Experiment gives ZrSiO4 (I41/amd) a volume of 10.90 Å³/atom (diffraction). With r2SCAN+D4, we obtain for ZrSiO4 (R-3m, No. 166) a volume of 19.5 Å³ per atom.

Calculations on FeCoCsO4 (P31c, No. 159) with r²SCAN yield a density of 4.10 g/cm³, an energy above competing phases of 11 meV/atom and a cohesive energy of 4.60 eV/atom.

With vdW-DF-cx, we obtain for TlTaSBr4 (C2) a formation energy of -0.87 eV per atom.

In experiments on MgSiO3 (Pbca), the electronic permittivity is 2.66 (along c, 60 K, polarised infrared reflectance). With r²SCAN, we obtain for high-temperature clinoenstatite (MgSiO3) (C2/c, No. 15) an electronic permittivity by r2SCAN of 2.68.

With r²SCAN, we obtain for Mg2C3 (Pnnm) a net magnetic moment of 0.00 μB per atom.

Calculations on InTl3F6 (Fm-3m, No. 225) with HSE06 yield a formation energy of -2.12 eV per atom.

With r2SCAN+rVV10, we obtain for PdSrCl4 (I4/mcm, No. 140) a volume of 25.0 Å³ per atom.

With r²SCAN, we obtain for MgIn2F4 (I4/mmm) a volume of 16.5 Å³ per atom.

With PBEsol+DMFT at 600 K with a fixed double counting, we obtain for Mn2ThSi2 (I4/mmm, No. 139) a magnetic ions' share of the states at the poorer edge of the gap by DMFT, taken as 0 if there is no gap or a wide band sets it of 0.0 % and a mean lasting moment of the Mn atoms by DMFT of 2.6 μB.

Calculations on Cr5O12 (Pbcn, No. 60) (element: Li) with r2SCAN+U yield a mean binding energy of Li in the voids of 3.07 eV per atom, a mean voltage on filling with Li of 3.07 V, a swelling on filling with Li of -0.7 %, a Li atoms taken up per formula unit of 0.25 and an energy above rivals once filled with Li of 17 meV per atom.

With r2SCAN+rVV10, we obtain for TlCd2BaSb3 (Imm2, No. 44) a net magnetic moment of 0.00 μB per atom.

Calculations on IrRbF4 (C2/c, No. 15) with HSE06 yield a calculated least direct gap of 3.23 eV.